First-principles data

[DFT-r2SCAN] Ba₂AsI [R3m, No. 160] (remark: doubtful): hole mass (harmonic mean over directions) = 2.006 m_e
[HSE06+BSE] barium carbonate [Ama2, No. 40], in the unit cell of SrCO₃: binding energy of the lowest direct exciton = 2.146 eV, refractive index at 589 nm with excitons = 1.782 [expt.: unstrained BaCO3 (Pnma): refractive index 1.6 (pigment)]
[vdW-DF3-opt1] Pt₂Cu₂AsPS₄ [Cm, No. 8], P = 12 GPa: density of states within about 0.2 eV of the Fermi level = 0.058 states/eV per atom
[PET-OMat-S (machine-learned potential)] ordered Hg₀.₇₅Zn₀.₂₅Se₀.₇₅Te₀.₂₅ [Pm, No. 6]: volume = 30 Å³ per atom
[DFT-PBEsol] Ti3VC2Sn2 [P3m1] (remark: without LO-TO splitting): top optical phonon = 657 cm⁻¹
[PET-OMat-S (machine-learned potential)] Pb₂TiSe₂S₂ [Fmm2, No. 42]: volume = 31 Å³ per atom
[DFT-HSE06] Sc₂AsS [C2/m, No. 12]: volume = 19 Å³ per atom
[DFT (LDA)] δ-tungsten mononitride: density of states within about 0.4 eV of the Fermi level = 0.482 states/eV per atom
[DFT-r2SCAN] In₃Ga₂AlAs₆ [C222, No. 21]: hole mass (harmonic mean over directions) = 0.101 m_e
[SevenNet-l3i5 (machine-learned potential)] Sc₂MgO₄ [R3m, No. 160]: volume = 12 Å³ per atom
[PET-MAD-S 1.6+D3(BJ) (machine-learned potential)] Bi2AsP5S12 [Pm]: highest zone-centre vibration of the computed cell = 504.4 cm⁻¹
[rVV10] Sc₄Se₃SCl₄ [Fmm2, No. 42], (001) plane strained biaxially by +2%, remaining dimensions unchanged: energy relative to the unstrained cell = 7.613 meV/atom, mean in-plane stress, positive in tension = 2.371 GPa
[PET-OMat-S (machine-learned potential)] VAu2 [I4/mmm] (remark: not the ground state; without LO-TO splitting): top optical phonon = 189 cm⁻¹
[rMS-RPBEl] cubic perovskite BaNbO3 [Pm-3m]: volume = 14 Å³ per atom [expt.: volume 13.18 Å³/atom (diffraction)]
[DFT-PBEsol] HfSe [P6₃/mmc, No. 194]: density of states within about 0.4 eV of the Fermi level = 0.301 states/eV per atom
[DFT-HSE06] MgNa₂SnS₄ [I-4, No. 82]: volume = 26 Å³ per atom